TiW (space group Cmmm), biaxially strained by -2% in the (001) plane
functional: PBEsol
volume per atom: 15.4 Å³/atom

VCrSe2 (space group C2/m), +1.2% uniaxial strain along [010]
functional: PBE
distance from Cr to its farthest first-shell neighbor: 2.989 angstrom
average Poisson strain: -0.359 %

MgPbZr2S6 (space group Pmm2)
functional: PBEsol
crystal density: 3.717 g/cm^3
mean NN distance: 2.437 angstrom
cell parameter a: 4.321 angstrom
b lattice parameter: 9.963 angstrom
length of lattice vector c: 6.291 angstrom
average distance from the Mg site to its 4 nearest neighbors: 2.419 angstrom

Ge5C3 (space group P3m1)
functional: PET-OMAD-S (machine-learned potential)
remark: without LO-TO splitting
top zone-centre optical mode: 737 cm^-1

GdNiAl3 (space group I4mm)
functional: PBEsol
near-Fermi-level density of states (DOS, window half-width ≈ 0.2 eV): 0.501 states/eV per atom
spin polarisation near the Fermi level: -11.07 %
maximum spin magnetic moment on a single atom: 6.833 μ_B

hexagonal ZnS, biaxially strained by -1% in the (0001) plane
functional: PET-OMat-S (machine-learned potential)
volume per atom: 19.9 Å³/atom
experimental value: unstrained ZnS (P63mc): volume = 19.81 Å³/atom (diffraction)

Mo2VS4Se2, sheet
functional: RPBE
E_form: -0.78 eV/atom

SnSi3 (space group P-4m2), -1.5% biaxial strain in the (001) plane
functional: PBE
cell parameter a: 4.000 angstrom
length of lattice vector c: 5.857 angstrom
crystal density: 3.597 g/cm^3
mean NN distance: 2.438 angstrom
minimum first-shell distance around Sn: 2.569 angstrom
distance from Sn to its farthest first-shell neighbor: 2.569 angstrom

Ba2ZrTiO6 (space group P4/mmm)
functional: revTPSS
remark: doubtful
directionally averaged hole effective mass (harmonic mean): 1.229 m_0

SnHgS2 (space group P4mm)
functional: rev-vdW-DF2
remark: doubtful
near-Fermi-level density of states (DOS, window half-width ≈ 0.2 eV): 0.207 states/eV per atom

Al4PAs3 (space group R3m)
functional: LAK
remark: doubtful: it includes the strain energy of another functional's geometry
E_form: -0.62 eV/atom

MnB2 (space group P6/mmm), applied [11-20]–[0001] shear of +6.75%
functional: LDA
remark: not the ground state
near-Fermi-level density of states (DOS, window half-width ≈ 0.2 eV): 0.342 states/eV per atom
mean Fermi velocity ⟨vF⟩: 4.577 10⁵ m/s
spin polarisation near the Fermi level: 0.49 %
maximum spin magnetic moment on a single atom: 1.681 μ_B
experimental value: unstrained MnB2 (P6/mmm): ordered moment = 2.6 μB (powder, for Mn, neutron diffraction)

As2Se3 (space group C2/m), biaxially strained by -2% in the (100) plane
functional: PBE+D3(BJ)
remark: without LO-TO splitting
top zone-centre optical mode: 247 cm^-1

stannite Cu2MnSnS4 (space group I-42m)
functional: PBE
magnetic moment per atom: 0.61 μB per atom
experimental value: saturation moment per atom = 0.5875 μB (in a saturating field, 1.4 K, vibrating-sample magnetometry)

SiO2 (space group C222_1), (001) plane strained biaxially by +2%, remaining dimensions unchanged
functional: r²SCAN
calculated direct gap Eg,dir: 6.230 eV
experimental value: unstrained SiO2 (P42/mnm): optical gap = 8.75 eV (single crystal, 290 K, optical absorption threshold)

KSrFe4As4 (space group C2/m)
functional: SevenNet-0 (machine-learned potential)
volume per atom: 19.1 Å³/atom

Sr2YInTe5 (space group Cmc21)
functional: PBE
average electron effective mass: 0.20 m_0

wurtzite AlN (space group P63mc)
functional: PBE0
calculated energy band gap: 6.27 eV
experimental value: band gap = 6.1 eV (wurtzite, 0 K)

Zn3SeTe2 (space group P3m1)
functional: PBEsol
single-crystal elastic constant C33: 100.3 GPa
single-crystal elastic constant C44: 22.03 GPa
polycrystalline Poisson's ratio ν (Hill average): 0.298
longitudinal wave velocity of the polycrystalline aggregate: 3.941 km s⁻¹
polycrystalline shear wave velocity: 2.113 km s⁻¹
elastic Debye temperature θD: 237.1 K

PtSSe (space group C2/m), -1.6% biaxial strain in the (001) plane
functional: PBE+D3(BJ)
volume per atom: 17.9 Å³/atom

NbVO4 (space group Cmmm)
functional: PBE
crystal density: 5.158 g/cm^3
mean NN distance: 2.001 angstrom
cell parameter a: 6.624 angstrom
b lattice parameter: 6.730 angstrom
length of lattice vector c: 3.002 angstrom
average distance from the Nb site to its 6 nearest neighbors: 2.011 angstrom

Mg3ZnO4 (space group C2/m)
functional: r²SCAN
calculated direct gap Eg,dir: 4.469 eV

Zr2S3Se (space group P3m1)
functional: LDA
remark: doubtful: it includes the strain energy of another functional's geometry
E_form: -1.61 eV/atom

K3Na2Cl5 (space group Immm), +1% axial strain in the [010] direction
functional: PBEsol
cell parameter a: 4.161 angstrom
b lattice parameter: 6.113 angstrom
length of lattice vector c: 21.23 angstrom
crystal density: 2.094 g/cm^3
mean NN distance: 2.904 angstrom
minimum first-shell distance around Cl: 2.777 angstrom